Formula & Symmetry & Case & Theory & Result & measured \\
\hline
niobium trisulfide & P21/m & non-spin-polarized & r2SCAN+rVV10 & formation energy -0.92 eV/atom & - \\
magnesium hydride & Fd-3m & - & HSE06 & volume 12.8 Å³/atom & MgH2 (P42/mnm): volume 10.27 Å³/atom (diffraction) \\